{"formula": "rhombohedral Sr3TeO6", "sg": "R-3", "xc": "DFT (PBEsol)", "cell volume per atom [Å3/atom]": 15, "observed": "Sr3TeO6 (P-1): volume = 14.36 Å³/atom (296 K, diffraction)"}
{"formula": "LaOBiS2", "case": "isolated sheet", "xc": "r2SCAN+rVV10", "E_vac − E_CBM [eV]": 4.3}
{"formula": "tetragonal ordered In0.5Al0.5P", "sg": "P-4m2", "xc": "r2SCAN meta-GGA", "lowest zone-center optical phonon frequency (negative if imaginary) [1/cm]": 107.5}
{"formula": "wurtzite CdTe", "sg": "P63mc", "case": "started as Cmc21", "xc": "WC", "formation energy per atom [eV/atom]": -0.4, "observed": "CdTe (F-43m): formation enthalpy = -99.6 kJ/mol (298 K)"}
{"formula": "high-temperature cubic Ni3Sn", "xc": "DFT (PBE)", "formation energy per atom [eV/atom]": -0.1, "observed": "Ni3Sn (P63/mmc): formation enthalpy = -93.8 kJ/mol"}
{"formula": "trigonal ordered Sc0.5Al0.5N", "sg": "P3m1", "xc": "DFT (PBEsol)", "lowest zone-center optical phonon frequency (negative if imaginary) [1/cm]": 207.1, "one-third of the trace of the high-frequency dielectric tensor": 5.936}
{"formula": "monoclinic CdSnO3", "sg": "Cm", "xc": "SCAN", "remark": "doubtful: it includes the strain energy of another functional's geometry", "formation energy per atom [eV/atom]": -1.6}
{"formula": "GeSb2Te4", "case": "isolated sheet, on the lattice of SnSb2Te4", "xc": "HSE06@PBE", "ionization potential [eV]": 5.3}
{"formula": "orthorhombic Zr4Co13C4", "sg": "Cmmm", "xc": "DFT (PBE)", "cell volume per atom [Å3/atom]": 12}
{"formula": "trigonal Ge2As2Te5", "sg": "P-3m1", "xc": "GLLB-SC", "calculated direct band gap [eV]": 0.676}
{"formula": "MoSe2", "case": "isolated sheet, +0.5% uniaxial strain along a shortest lattice vector", "xc": "DFT (PBE)", "ionization potential [eV]": 5.3}
{"formula": "trigonal WSiC2", "sg": "P3m1", "xc": "PET-MAD-S 1.6 (machine-learned potential)", "single-crystal elastic constant C44 [GPa]": 45.04}